Computed values

ZnAl (No. 166) | PET-OMAD-S (machine-learned potential) (remark: without LO-TO splitting) | top optical phonon: 282 cm⁻¹
InB7P5As3 (Cm) | GFN1-xTB (tight binding) (remark: without LO-TO splitting) | top optical phonon: 746 cm⁻¹
NaCl-type NaBr, +0.75% biaxial strain parallel to (111) | GGA-PBE (remark: without LO-TO splitting) | top optical phonon: 125 cm⁻¹ [observed: NaBr (Fm-3m): highest zone-centre phonon = 135 cm⁻¹ (film, far-infrared transmission)]
AlBAs2 (R3m), +3% uniaxial strain along [0001] | r²SCAN (remark: without LO-TO splitting) | top optical phonon: 604 cm⁻¹